formula & space group & system & functional & remark & ω$_{max}$(Γ) [cm⁻¹] & experiment \\
\hline
Cd$_{3}$Mg$_{2}$Se$_{5}$ & R$\bar{3}$m & shear strain of +1.8% between the [1$\bar{1}$00] and [11$\bar{2}$0] directions & r2SCAN meta-GGA & without LO-TO splitting & 300 & - \\
SSeZr & P$\bar{3}$m1 & - & rVV10 & without LO-TO splitting & 312 & - \\
MnGa & P213 & - & r2SCAN meta-GGA & without LO-TO splitting & 249 & - \\
Al$_{4}$Cu$_{2}$Pt & Cmmm & - & DFT (PBEsol) & without LO-TO splitting & 377 & - \\
MgSiO3 post-perovskite & Cmcm & - & r2SCAN meta-GGA & without LO-TO splitting & 831 & MgSiO3 (R-3): highest zone-centre phonon = 802 cm⁻¹ (powder, 293 K, Raman spectroscopy) \\
LiNaSe$_{3}$Zr & C2/m & -0.8% equibiaxial strain in (001) & DFT (PBEsol) & without LO-TO splitting & 285 & - \\
AsHgI$_{3}$Zn$_{2}$ & Pm & +2.4% equibiaxial strain in (010) & HSE06 hybrid DFT & without LO-TO splitting & 252 & - \\
Al$_{5}$N$_{6}$Sc & P$\bar{4}$m2 & - & PET-OMat-S (machine-learned potential) & without LO-TO splitting & 805 & - \\
orthorhombic PtSi & Pnma & +3% biaxial strain in the (100) plane & SevenNet-l3i5 (machine-learned potential) & without LO-TO splitting & 359 & - \\
C$_{2}$CoLu & Amm2 & shear strain of +2.25% between the [001] and [010] directions & DFT (PBEsol) & doubtful: the differences between the cells may be largely numerical noise or rounding; without LO-TO splitting & 1325 & - \\
MgRu$_{4}$Zr & F$\bar{4}$3m & +3% biaxial (001) strain at constant perpendicular cell length & HSE06 hybrid DFT & without LO-TO splitting & 267 & - \\
Mo$_{8}$Pd & I4/mmm & - & r2SCAN meta-GGA & without LO-TO splitting & 269 & - \\
RuCoNi2Si8 & P4/mmm & - & DFT (PBEsol) & without LO-TO splitting & 442 & - \\
AlGa$_{2}$N$_{2}$P & P3m1 & - & DFT (PBEsol) & without LO-TO splitting & 698 & - \\
CsKPdSi$_{2}$ & P$\bar{6}$m2 & - & rev-vdW-DF2 & without LO-TO splitting & 634 & - \\
BaBr$_{2}$O$_{4}$ & Ccce & - & rVV10 & without LO-TO splitting & 684 & - \\
2H-ScCuO2 & P63/mmc & - & r2SCAN meta-GGA & without LO-TO splitting & 746 & - \\
In$_{2}$Sb$_{2}$Yb & P$\bar{3}$m1 & - & r2SCAN meta-GGA & without LO-TO splitting & 128 & - \\
cinnabar-type HgTe & - & +2% equibiaxial strain in (11$\bar{2}$0) & r2SCAN meta-GGA & without LO-TO splitting & 179 & HgTe (zinc blende, F-43m): highest zone-centre phonon = 116 cm⁻¹ (film, 1.5 K, resonant Raman scattering) \\
3C-AlN & - & shear strain of +2.4% between the [001] and [110] directions & MEAM (force field) & without LO-TO splitting & 806 & AlN (F-43m): highest zone-centre phonon = 646 cm⁻¹ (film, infrared spectroscopic ellipsometry) \\
Li$_6$YLuP$_4$ & No. 12 & - & DFT (PBEsol) & without LO-TO splitting & 507 & - \\
MoSi$_{2}$V$_{3}$ & Cmmm & - & DFT (PBEsol) & without LO-TO splitting & 388 & - \\
GeSb$_{4}$Se$_{7}$ & P$\bar{3}$m1 & shear strain of +4.5% between the [1$\bar{1}$00] and [0001] directions & optPBE-vdW & without LO-TO splitting & 199 & - \\
AuHfMg$_{2}$ & F$\bar{4}$3m & - & SevenNet-l3i5 (machine-learned potential) & without LO-TO splitting & 242 & - \\